First-principles data

BeCo$_6$Si$_{12}$ (space group Cm)
functional: r2SCAN
density: 5.00 g/cm^3
E$_{hull}$ (compound itself excluded from the hull): 105 meV atom⁻¹
cohesive energy E$_c$: 4.92 eV per atom
electronic DOS g(E$_F$): 0.27 per eV per atom

MnLaSi (space group P4/nmm)
functional: r2SCAN
largest site-resolved magnetic moment: 3.65 μ_B
energy advantage of parallel spin alignment over the best alternative arrangement: -145 meV per magnetic atom
experiment: ordered moment = 3.27 μB (for Mn, at 1.4 K, by neutron diffraction, on a polycrystal)